Ga3NP2 (P3m1)
functional: r2SCAN meta-GGA
remark: without LO-TO splitting
highest optical phonon frequency at Γ: 588 1/cm

HfMoCo2Si2 (Pmc2_1)
functional: TPSS
D(E) averaged from about 0.4 eV below to about 0.4 eV above E_F: 0.565 states/eV per atom

EuSr2Al2As4 (C2/c)
functional: PBE+U
max. atomic spin moment m_s: 6.730 μ_B

SnAl2 (P-3m1)
functional: GGA-PBE
formation energy: 0.2 eV atom⁻¹

AuLiTe4 (P2/c)
functional: mBJ
hole effective mass (harmonic mean over directions): 0.467 m_e

MnBiSbTe4, two-dimensional (2D) nanosheet, +1.2% biaxial strain in its plane
functional: GGA-PBE
electron affinity (EA): 4.2 eV

NaCO2 (P2_1/c), -0.5% uniaxial strain along [010]
functional: GGA-PBEsol
electron band mass: 3.15 m_e

LiNi2FeO4 (P-421m)
functional: PBE+U
average volume per atom: 11 A^3/atom

Hf2TiVN4 (P2/m), -0.8% biaxial strain in the (001) plane
functional: GGA-PBE
magnetization M: 0.0 μ_B/atom

WTaSe3Te (P3m1), +2.4% biaxial strain in the (0001) plane
functional: GGA-PBE
D(E) averaged from about 0.2 eV below to about 0.2 eV above E_F: 0.473 states/eV per atom

InSn3 (Fm-3m)
functional: PW91
D(E) averaged from about 0.2 eV below to about 0.2 eV above E_F: 0.573 states/eV per atom

wurtzite aluminum nitride (P6_3mc), +2% uniaxial strain along [0001]
functional: GGA-PBEsol
remark: without LO-TO splitting
highest optical phonon frequency at Γ: 701 1/cm
measured: AlN (F-43m): highest zone-centre phonon 646 cm⁻¹ (film, infrared spectroscopic ellipsometry)

PbMgI4 (R-3m)
functional: GW (G0W0@PBEsol)
computed energy band gap: 2.1 eV

NaNiVO4 (Cmcm)
functional: GGA-PBEsol
crystallographic density D_x: 4.126 g/cm3
mean nearest-neighbor separation: 1.813 Å
a: 5.492 Å
lattice parameter b: 8.687 Å
c-axis length: 6.634 Å
mean Ni-site bond distance (CN = 2): 1.940 Å

Br2Cl3F3 (Cm), -1.2% uniaxial strain along [010]
functional: PBE+D3(BJ)
a: 8.553 Å
lattice parameter b: 6.217 Å
c-axis length: 6.562 Å
crystallographic density D_x: 3.082 g/cm3
mean nearest-neighbor separation: 2.053 Å
shortest Br–neighbor distance in the first coordination shell: 1.917 Å

manganese diiodide (MnI2) (C2/m), -0.8% uniaxial strain along [010]
functional: SCAN
max. atomic spin moment m_s: 4.450 μ_B
measured: unstrained MnI2 (CdI2 type, P-3m1): ordered moment 4.6 μB (for Mn, helimagnetic phase)

Hf2GeSiO8 (Cmmm)
functional: HSE06@PBE
computed energy band gap: 3.5 eV

FeSe, sheet
functional: r2SCAN meta-GGA
remark: doubtful
formation energy: 0.0 eV atom⁻¹

alumotantite (aluminium tantalate), -0.5% biaxial strain in the (001) plane
functional: DFT-LDA
remark: doubtful
hole effective mass (harmonic mean over directions): 1.436 m_e

HgSnSeTe (P-6m2)
functional: r2SCAN+rVV10
D(E) averaged from about 0.2 eV below to about 0.2 eV above E_F: 0.314 states/eV per atom

zirconium orthosilicate (ZrSiO4) (Cmmm)
functional: GGA-PBEsol
remark: without LO-TO splitting
highest optical phonon frequency at Γ: 832 1/cm
measured: ZrSiO4 (zircon, tetragonal, I41/amd): highest zone-centre phonon 1008 cm⁻¹ (Raman spectroscopy)

4H-zinc(II) sulfide, +0.75% biaxial strain in the (0001) plane
functional: GGA-PBEsol
hole effective mass (harmonic mean over directions): 0.390 m_e
E(ε) − E(0): 0.937 meV/atom
average in-plane stress (σ_xx + σ_yy)/2 (tensile > 0): 1.165 GPa
measured: unstrained ZnS (phase not stated): hole mass 0.57 m_e (average weighted mass)

ReWS2Se2 (P-6m2), +2% uniaxial strain along [1-100]
functional: r2SCAN+rVV10
D(E_F): 0.486 states/eV per atom

ordered Hf0.5Zr0.5O2 (I4_1/a), +1% biaxial strain in the (001) plane
functional: r2SCAN meta-GGA
computed energy band gap: 4.6 eV